First-principles data

RuZn4Cd2 in I4/mmm by r²SCAN → calculated band gap 0.00 eV
cinnabar (HgS) in P3221, (11-20) in-plane biaxial strain of +0.75% by r2SCANh → calculated band gap 2.54 eV [observed: unstrained HgS (P3221): band gap 2.0 eV]